Computed values

Task: estimate the DFT (PBEsol) result for cubic Cl$_4$LiNa$_3$ (P$\bar{4}$3m).
Answer: bulk modulus 19 GPa

Q: What does PET-OMat-S+D3(BJ) (machine-learned potential) give for rhombohedral Bi$_6$PbSe$_{10}$ (R$\bar{3}$m)?
A: The bulk modulus is 40 GPa.

Experiment gives Ni (Fm-3m) a bulk modulus of 188 GPa (fcc, 0 K).
Q: What does CHGNet 0.3.0 (machine-learned potential) give for nickel (Ni)?
A: The bulk modulus is 216 GPa.

Task: estimate the SevenNet-l3i5 (machine-learned potential) result for tetragonal AgAlIrPt (P4mm).
Answer: bulk modulus 165 GPa

Q: What does GFN1-xTB (tight binding) give for rhombohedral PbSi$_6$Sn (R3m)?
A: The bulk modulus is 46 GPa.

Experiment gives GeO2 (P42/mnm) a bulk modulus of 247 GPa (powder, diamond-anvil X-ray diffraction).
Q: What does r2SCAN meta-GGA give for rutile GeO2 (P42/mnm)?
A: The bulk modulus is 270 GPa.

Q: What does PBE+D3 give for tetragonal CdHgS$_2$ (P$\bar{4}$m2)?
A: The bulk modulus is 69 GPa.

In the lab, LaTe (Fm-3m) shows a bulk modulus of 60.6 GPa.
Q: What does PET-OMAD-S (machine-learned potential) give for rock-salt LaTe (Fm-3m)?
A: The bulk modulus is 78 GPa.